formula & space group & case & method & remark & result & lab value \\
\hline
dicobalt nitride & Pnnm & +1.6% biaxial strain in the (001) plane & PBEsol & - & near-Fermi-level density of states (DOS, window half-width ≈ 0.2 eV) 0.879 states/eV per atom; E(ε) − E(0) 5.474 meV/atom; mean in-plane stress (negative in compression) 6.075 GPa & - \\
InAl3 & Cmmm & - & r2SCAN & - & mean atomic volume 18.5 Å3/atom & - \\
BeCuSn2As4 & I-42m & - & MACE-MPA-0 (machine-learned potential) & - & formation energy per atom -0.10 eV/atom & - \\
Pd7Cd & Fm-3m & - & r2SCAN+SOC & - & mean atomic volume 15.4 Å3/atom & - \\
silicon & C2/m & +2% uniaxial strain along [100] & r2SCAN & - & E(ε) − E(0) 3.371 meV/atom; uniaxial stress (+ tensile, − compressive) 2.604 GPa & - \\
AlB2-type BaGa2 & P6/mmm & - & r2SCAN+SOC & - & mean atomic volume 28.9 Å3/atom & - \\
Mg3Zn4S7 & R3m & - & HSE06 & - & computed smallest direct gap 3.449 eV; harmonic mean of the directional hole effective masses 0.621 m0 & - \\
CoNiAg & Imm2 & on the lattice of CoNiCu & r2SCAN & without LO-TO splitting & maximum zone-center phonon frequency (no LO-TO splitting) 329 cm-1 & - \\
SrPdAl3 & I4mm & +1.12% shear strain between [001] and [110] & HISS & - & minimum optical phonon frequency ω_min at the Γ point (imaginary modes negative) 107.4 cm-1 & - \\
Rb2CsKAg4Se4 & C2/m & - & SCAN+rVV10 & - & formation energy per atom -0.77 eV/atom & - \\
ordered BeCdSe1.5S0.5 & Cm & - & r2SCAN+D3(BJ) & without LO-TO splitting & maximum zone-center phonon frequency (no LO-TO splitting) 514 cm-1 & - \\
MnHfO3 & R-3 & - & HSE06 & without LO-TO splitting & maximum zone-center phonon frequency (no LO-TO splitting) 660 cm-1 & - \\
CuInBi & P6_3mc & - & r2SCAN+rVV10 & - & formation energy per atom 0.11 eV/atom & - \\
ordered Ga0.5Al0.5N & R-3m & - & r2SCAN & doubtful & lattice thermal conductivity (κ_xx + κ_yy + κ_zz)/3 at 300 K 20.40 W/(m K); lattice thermal conductivity perpendicular to the c axis at 300 K 20.12 W/(m K); lattice thermal conductivity κ_L along c at 300 K 20.95 W/(m K); directionally averaged lattice thermal conductivity at 300 K without isotope scattering 20.56 W/(m K) & - \\
Na2Te5 & C2/m & - & PET-OMAD-S (machine-learned potential) & doubtful: it relaxed to a cell whose proportions differ from the given one's by over 8% & formation energy per atom -0.37 eV/atom & - \\
IrNi2ZnB & P4/mmm & - & OFR2 & - & mean atomic volume 11.6 Å3/atom & - \\
BeZn4SSe4 & R3m & - & r2SCAN+D4+SOC & - & mean atomic volume 20.8 Å3/atom & - \\
ordered Mg0.5Cd0.5S & P-4m2 & - & BLYP & - & mean atomic volume 26.1 Å3/atom & - \\
SrMgCu2As2 & P-3m1 & - & PBEsol & - & ρ_calc 5.789 g/cm³; average nearest-neighbour interatomic distance 2.596 angstrom; a-axis length 4.148 angstrom; lattice parameter c 7.484 angstrom; mean Mg-site bond distance (CN = 12) 2.846 angstrom & - \\
BaLa & Cmmm & - & HSE06 & - & transverse sound velocity v_t of the polycrystalline aggregate 1.334 km/s; θ_D from elastic constants 120.9 K & - \\
VRu2 & Immm & +1.6% biaxial strain in the (100) plane, other dimensions held & PBEsol & - & near-Fermi-level density of states (DOS, window half-width ≈ 0.2 eV) 1.421 states/eV per atom; Fermi velocity averaged over the Fermi surface 3.185 10⁵ m/s; E(ε) − E(0) 13.60 meV/atom; mean in-plane stress (negative in compression) 9.891 GPa & - \\
KLa2NbO6 & C2/m & - & PET-MAD-S 1.6 (machine-learned potential) & - & minimum optical phonon frequency ω_min at the Γ point (imaginary modes negative) 92.65 cm-1 & - \\
ordered In0.75Ga0.25P & Pmm2 & on the lattice of In3GaAs4 & WC & doubtful: the gap is so narrow that the bands may be crossed or inverted & computed smallest direct gap 0.045 eV & In0.75Ga0.25P (P63mc): band gap 1.6 eV (nanostructure, 10 K, photoluminescence assigned to band-to-band emission) \\
LaRh2B2P & I4/mmm & - & HSE06 & - & bulk modulus K 153 GPa & - \\